First-principles data

Crystal & Symmetry & System & Functional & Result & expt. \\
\hline
NaNiCo2O6 & C2/m & - & r2SCAN+U & ΔHf -1.12 eV atom⁻¹ & - \\
Zr2ZnN & Cmcm & - & r2SCAN+rVV10 & theoretical density 7.03 g cm⁻³; cohesive energy Ec 5.80 eV atom⁻¹; total DOS at the Fermi energy 0.48 per eV per atom & - \\
KCr2SbO6 & P6322 & - & DFT-r2SCAN & ΔHf -2.09 eV atom⁻¹ & - \\
CsNpO4 & P21/c & - & DFT-PBE & theoretical density 6.06 g cm⁻³; energy above the lowest-energy combination of other phases -95 meV atom⁻¹; cohesive energy Ec 5.54 eV atom⁻¹ & - \\
Na4Zn2SnGe & Pmmn & - & DFT-HSE06 & computed VBM–CBM gap 0.00 eV & - \\
LiBe2AlO4 & P-3m1 & - & DFT-r2SCAN & compression modulus 182 GPa & - \\
Fe3GeN & P-4m2 & - & DFT-r2SCAN & theoretical density 7.35 g cm⁻³; energy above the lowest-energy combination of other phases 112 meV atom⁻¹; cohesive energy Ec 4.52 eV atom⁻¹; total DOS at the Fermi energy 0.46 per eV per atom & - \\
LuCo5Pt4 & I4/mmm & u: 6.6, double counting: fixed, kelvin: 600 & PBEsol+DMFT at 600 K with U = 6.6 eV and a fixed double counting, paramagnetic & Eg (DMFT, paramagnetic) 0.0 eV; DMFT quasiparticle mass enhancement m*/mb 3.5; DMFT electronic specific heat coefficient per formula unit 290.2 mJ/(mol K²); largest long-lived local moment along one axis in paramagnetic DMFT 1.3 μB; maximum DMFT instantaneous local moment √⟨m_z²⟩ 1.81 μB & - \\
Mg4Se3 & P-43m & - & DFT-r2SCAN & minimum directional electron effective mass 0.23 m0; electron effective mass in the heaviest direction 0.23 m0; electron density-of-states effective mass 0.49 m0; energy of the next band above the CBM at the same k-point, relative to the CBM 2.27 eV; closest approach in energy of the next band to the lowest conduction band in the vicinity of the CBM 1.98 eV; splitting between the spin-up and spin-down conduction band minima 0.00 eV & - \\
CaPd6Al & P4/mmm & - & DFT-r2SCAN & V/N 16.0 Å3/atom & - \\
Ag3BiI6 & C2/m & - & r2SCAN+rVV10 & V/N 33.8 Å3/atom & - \\
LuMn2O5 & Pbam & - & PBEsol+DMFT at 600 K, paramagnetic & maximum DMFT instantaneous local moment √⟨m_z²⟩ 3.96 μB; largest long-lived local moment along one axis in paramagnetic DMFT 3.9 μB; DMFT band gap in the paramagnetic phase 1.9 eV & - \\
Zr2AlGe2 & P4/mbm & - & DFT-r2SCAN & ΔHf -0.59 eV atom⁻¹ & - \\
HfIrBe & P-62m & - & DFT-PBEsol & V/N 13.8 Å3/atom & - \\
Mg2Ni5CuB & I4/mmm & - & DFT-r2SCAN & theoretical density 6.76 g cm⁻³; energy above the lowest-energy combination of other phases 30 meV atom⁻¹; cohesive energy Ec 4.28 eV atom⁻¹; total DOS at the Fermi energy 0.17 per eV per atom & - \\
Tl2Ti2O5 & C2/c & - & r2SCAN+U & computed Eg (direct) 2.82 eV & - \\
Sr2Mn2O5 & Pbam & double counting: following, kelvin: 600 & PBEsol+DMFT at 600 K, paramagnetic & Eg (DMFT, paramagnetic) 1.3 eV; largest long-lived local moment along one axis in paramagnetic DMFT 3.8 μB; maximum DMFT instantaneous local moment √⟨m_z²⟩ 3.94 μB & - \\
Pb2ThO4 & P4/nmm & - & r2SCAN+rVV10 & compression modulus 53 GPa & - \\
MoFe6Al & P4/mmm & - & DFT-r2SCAN & V/N 12.4 Å3/atom & - \\
double perovskite La2CoTiO6 & - & - & DFT-PBE & ΔHf -2.83 eV atom⁻¹ & - \\
Cu2WO4 & Fmm2 & - & DD-r2SCANH with spin-orbit coupling & DD-r²SCANH direct–fundamental gap difference Eg,dir − Eg 0.11 eV & - \\
YVO3 & Pnma & - & DFT-PBE & ΔHf -2.92 eV atom⁻¹ & - \\
chromium(II) fluoride (CrF2) & P21/c & - & DFT-r2SCAN & largest atomic magnetic moment 3.10 μB; magnetization 1.19 T; energy by which FM order is favored over the best competing order 1 meV per magnetic atom & ordered moment = 3.6 μB (monoclinic distorted rutile, for Cr, neutron powder diffraction) \\
LuMgPt & P-62m & - & DFT-r2SCAN & ΔHf -1.01 eV atom⁻¹ & - \\